Calculated properties

F6 Hg1 Mn1 Rb2 in Fm-3m, #225 | DFT-PBEsol | calculated Eg 1.14 eV
O2 Zr1, (101) slab, ≈15 Å thick, O → S substitution at the outermost O sites | r2SCAN+D3(BJ) | calculated Eg 2.58 eV
Ba1 N8 Si4 Sr3 in Cm, #8 | HSE06@PBE | calculated Eg 4.00 eV
Ir1 Ru1 in C2/m, #12, (100) facet, 17.5-Å-thick slab | revPBE | calculated Eg 0.00 eV
InAlO3 in R3c | DFT-PBEsol | calculated Eg 2.40 eV
sinoite (Si2N2O), (110) facet, 9.4-Å-thick slab | hybrid DFT (HSE06) | calculated Eg 5.14 eV
La1 Nb1 O8 Ta1 Y1 in C2, #5 | DFT-PBE | calculated Eg 3.63 eV
Ba1 O6 Sb1 Ta1 in P312, #149, (11-20) facet, 8.1-Å-thick slab | HSE06@PBE | calculated Eg 4.18 eV
α-SnO in P4/nmm, sheet, 3 layers | PBE+D3(BJ) | calculated Eg 0.51 eV; vs lab value: SnO (P4/nmm): optical gap = 4.2 eV (nanostructure, 1 layer, electron energy-loss onset)
In2AlP2As in P3m1, (11-20) surface, 6.2 Å film | HSE06@PBE | calculated Eg 1.26 eV
In5GaAs6 in Cm, (010) surface, 19.5 Å film | DFT (LDA) | calculated Eg 0.21 eV
Cd3 S2 Te2 Zn1 in Cmm2, #35 | HSE06@PBE | calculated Eg 1.34 eV
F2 Lu1 Se2 Y1 in R-3m, #166, (11-20) facet, 4.0-Å-thick slab | DFT-PBE | calculated Eg 2.66 eV
Al1 As2 Ga2 Sb1 in I-4m2, #119, (100) facet, 4.1-Å-thick slab | DFT-PBEsol | calculated Eg 1.01 eV
Ba3 Bi1 Na1 O6 in R-3c, #167 | DFT (LDA) | calculated Eg 2.06 eV
O5 Ti3, (001) slab, thickness ≈ 10 Å | DFT (LDA) | calculated Eg 0.00 eV